* Pd4GeSi [C2/m, #12]: optB86b-vdW ΔH_f -0.50 eV/atom
* WReS4 [Cm, #8], (100) in-plane biaxial strain of +1.5%: r2SCAN+D3(BJ) d_max from W to its first coordination shell 2.447 angstrom, strain perpendicular to the (100) plane -1.114 %
* h-BN [P63/mmc, #194], +3% strain applied along the [11-20] axis: GFN1-xTB (tight binding) lowest zone-centre optic mode frequency (negative when imaginary) 18.42 1/cm
* FeCoPtNi [Pmmm], +2% biaxial strain in the (001) plane, other dimensions held: DFT (PBEsol) net magnetic moment μ 1.44 Bohr magnetons per atom [observed: unstrained Fe0.25Co0.25Ni0.25Pt0.25 (alloy, Fm-3m): saturation moment per atom 1.464 μB (magnetization isotherm at 50 K)]
* Ge4S2SeTe [Pm, #6], (001) in-plane biaxial strain of +3%: DFT-LDA strain energy E_s 9.743 meV per atom, ⟨σ_∥⟩ (tension positive) 2.341 GPa
* C, 2D sheet, -3% uniaxial strain along the shortest lattice vector: GFN1-xTB (tight binding) (remark: without LO-TO splitting) ω_max(Γ) 1580 1/cm
* AgCuAl2 [P-6m2, #187], (0001) in-plane biaxial strain of -0.5%: EAM (force field) (remark: doubtful: it relaxed to a cell whose proportions differ from the given one's by over 8%) lowest zone-centre optic mode frequency (negative when imaginary) 54.84 1/cm
* Ti2CSn MAX phase, under +4.5% shear between [0001] and [1-100]: DFT (PBE) DOS near E_F (about ±0.2 eV) 0.481 states/eV per atom, strain energy E_s 8.844 meV per atom, shearing stress (τ) 4.165 GPa
* GaS, 2D sheet, +0.75% in-plane uniaxial strain perpendicular to the shortest lattice vector: HSE06@PBE theoretical E_g^dir 3.786 eV
* LuScSi2O7 [C2], -1.5% uniaxial strain along [100]: DFT (PBE) lattice parameter a 6.563 angstrom, b lattice parameter 8.753 angstrom, cell parameter along the c axis 4.765 angstrom, ρ_calc 4.819 g cm⁻³, average nearest-neighbour interatomic distance 1.733 angstrom, shortest Lu–neighbor distance in the first coordination shell 2.174 angstrom
* Fe6Co6PtNi [P4mm, #99], -1.5% strain applied along the [100] axis: EAM (force field) atomic volume 11.4 A^3/atom
* HfTiO4 [Pmn21]: TPSS theoretical bandgap 3.50 eV [observed: HfTiO4 (orthorhombic, Pbcn): optical gap 3.42 eV (film, annealed, indirect allowed transition, XPS Hf:Ti 0.38:0.62, optical absorption)]